## SnSi3 (P-4m2), at 2 GPa
GLLB-SC results
theoretical E_gap: 0.34 eV

## Y2Mn2IrRuGe4 (C222)
HSE12 results
DOS near EF (about ±0.4 eV): 0.306 states/eV per atom
spin polarization near EF: 18.40 %
maximum local spin moment: 4.114 μ_B

## Ca4PBr5 (C2/m, #12)
DFT (LDA) results
E_f: -2.19 eV/atom

## Ta2VSi2Ge (Cmmm)
DFT (LDA) results
remark: doubtful: it includes the strain energy of another functional's geometry
E_f: -0.22 eV/atom

## Ca2Sb (P4/nmm, #129)
DFT-r2SCAN results
DOS near EF (about ±0.2 eV): 0.971 states/eV per atom
Drude plasma energy ħω_p averaged over directions: 1.750 eV
ωp (basal plane): 1.986 eV
c-axis unscreened plasma energy: 1.137 eV
ρ0λ averaged over transport directions: 28.28 10⁻¹⁶ Ω m²
resistivity–mean free path product in the basal plane: 21.97 10⁻¹⁶ Ω m²

## AlB2-type HfB2 (P6/mmm), -3% uniaxial strain along [11-20]
TPSS results
theoretical E_gap: 0.00 eV
expt.: unstrained HfB2 (P6/mmm): band gap = 0 eV (a metal, no gap)

## WVC2 (Pmm2)
DFT-HSE06 results
bulk modulus B0: 359 GPa

## Zr8AgAuIn2 (C2/m, #12), +3% biaxial strain in the (001) plane
HISS+SOC results
remark: doubtful
strain energy: -7.045 meV/atom

## WSSe (P-3m1, #164), -2.4% biaxial strain in the (0001) plane
evGW0@r2SCAN results
theoretical min. direct gap: 2.660 eV
expt.: WSSe (alloy, P63/mmc): optical gap = 1.77 eV (1 layer, micro-photoluminescence peak)

## VPd2Ni (P4/mmm, #123)
r2SCAN+rVV10 results
DOS near EF (about ±0.2 eV): 1.216 states/eV per atom
Fermi-surface average of vF: 3.198 10⁵ m/s

## R-phase BiFeO3
DFT-r2SCAN results
lowest q = 0 optical phonon frequency ν_opt (minus sign if imaginary): 81.23 cm-1

## SnPt2S2Se4 (C2, #5)
r2SCAN+D3(BJ) results
unit cell dimension a: 6.353 Å
unit-cell parameter b: 11.04 Å
lattice constant c: 5.889 Å
density: 7.153 g/cc
mean distance to the closest neighbouring atom: 2.466 Å
cell angle beta (conventional cell): 92.81 deg

## half-Heusler LiCaP (F-43m, #216)
GW (G₀W₀@HSE06) results
theoretical min. direct gap: 3.566 eV

## SrPbSn2O6 (R3, #146), -0.8% uniaxial strain along [0001]
SevenNet-0 (machine-learned potential) results
strain energy: 0.212 meV/atom
uniaxial stress σ (positive in tension): -0.560 GPa

## ZrPd2Mg (Fm-3m, #225)
LDA+SOC results
theoretical E_gap: 0.00 eV

## epsilon-Bi2O3 (Pccn, #56), +3% biaxial strain in the (100) plane
DFT (LDA) results
atomic volume: 17.5 Å³/atom
expt.: unstrained Bi2O3 (Pccn): volume = 17.62 Å³/atom (293 K, diffraction)